Simulation summary

Within DFT-r2SCAN, Al2B4N3P3 (space group C222) (+3% uniaxial strain along [100], other dimensions held) is found to have an energy relative to the unstrained cell of 11.80 meV/atom and a uniaxial stress, positive in tension of 12.45 GPa.
Ba2IrCu (space group R3m) was studied in DFT-HSE06 (remark: doubtful), where its mean Fermi velocity equals 3.162 10⁵ m/s.
Within DFT-r2SCAN, half-Heusler ZrCoSb (space group F-43m) is found to have a formation energy of -0.78 eV per atom.
half-Heusler ZrPdSn was studied in DFT (LDA), where its computed smallest direct gap equals 1.036 eV.
Within DFT-PBEsol, NaLiGa2S4 (space group I-4) is found to have an elastic constant C13 of 36.87 GPa, an elastic constant C33 of 39.79 GPa, an elastic constant C44 of 25.80 GPa, a Poisson's ratio (Hill average) of 0.337, a longitudinal speed of sound in a polycrystal of 4.604 km/s and a transverse speed of sound in a polycrystal of 2.281 km/s.
ordered PtS0.5Se0.5 (space group P-4m2) was studied in r2SCANh, where its computed smallest direct gap equals 1.231 eV.
Within vdW-DF3-opt1, ZrPdAuSn (space group F-43m) is found to have a lowest optical phonon at the zone centre (negative if imaginary) of 85.67 cm⁻¹.
Within DFT-r2SCAN, Zr2TiCu (space group P4/mmm) (remark: without LO-TO splitting) is found to have a highest zone-center phonon frequency of 235 cm⁻¹.
Pt3Rh (space group Pm-3m) was studied in DFT-r2SCAN, where its density of states within about 0.2 eV of the Fermi level equals 1.706 states/eV per atom and its mean Fermi velocity equals 3.584 10⁵ m/s.
Within mBEEF, SrRh2B2N (space group I4/mmm) (at 5 GPa) is found to have a volume of 12.2 Å³ per atom.
Na2SiS3 (space group Cmc21) (on the lattice of Ag2SiS3) was studied in DFT-PBEsol, where its lowest optical phonon at the zone centre (negative if imaginary) equals -53.76 cm⁻¹, its mean electronic relative permittivity equals 4.088 and its long-wavelength refractive index (mean over directions) equals 2.022.
Within GAM, chalcopyrite AgInSe2 (space group I-42d) (-4.5% uniaxial strain along [110]) is found to have a volume of 30.4 Å³ per atom. When unstrained AgInSe2 (I-42d) is measured, the volume is 27.00 Å³/atom (diffraction).
IrBiTe (space group P213) was studied in DFT-r2SCAN, where its bulk modulus equals 120 GPa.
Within DFT-r2SCAN, Na2HfF6 (space group P-31m) (remark: without LO-TO splitting) is found to have a highest zone-center phonon frequency of 589 cm⁻¹.
Within DFT-HSE06, AgMn2GaSe4 (space group I-42m) (remark: not the ground state) is found to have a volume of 25.6 Å³ per atom.
Li2MgBr2Cl2 (space group Cmmm) was studied in BLYP, where its mean electron effective mass equals 0.35 electron masses.
ZrPd2Au (space group I4/mmm) was studied in PET-OMat-S (machine-learned potential), where its formation energy equals -0.74 eV per atom.
Within DFT-HSE06, Y3Rh2Ag (space group P4/mmm) is found to have a lowest optical phonon at the zone centre (negative if imaginary) of 58.72 cm⁻¹.
Within DFT-HSE06, NiAl (space group Pmmn) is found to have a density of states within about 0.2 eV of the Fermi level of 0.374 states/eV per atom and a mean Fermi velocity of 6.915 10⁵ m/s.
Within DFT (LDA), Hg2SbI2 (space group P-1) is found to have a hole mass (harmonic mean over directions) of 0.435 m_e.
TaNbMoPd (space group F-43m) was studied in DFT-PBEsol, where its lowest optical phonon at the zone centre (negative if imaginary) equals 133.6 cm⁻¹.
Within DFT-PBEsol, La2AgSi (space group Fm-3m) is found to have a formation energy of -0.43 eV per atom.
Within HSE06+D3(BJ), Rb2ZrCl6 (space group R-3) is found to have a computed band gap of 4.88 eV.
SrSb2SnO6 (space group R3) (+3% uniaxial strain along [0001]) was studied in DFT-PBEsol, where its lattice constant a equals 6.010 Å, its lattice constant c equals 16.72 Å, its density equals 5.199 g/cm³, its mean distance to the nearest neighbour equals 2.060 Å, its shortest distance from O to its first shell of neighbours equals 1.997 Å and its longest distance from O to its first shell of neighbours equals 2.346 Å.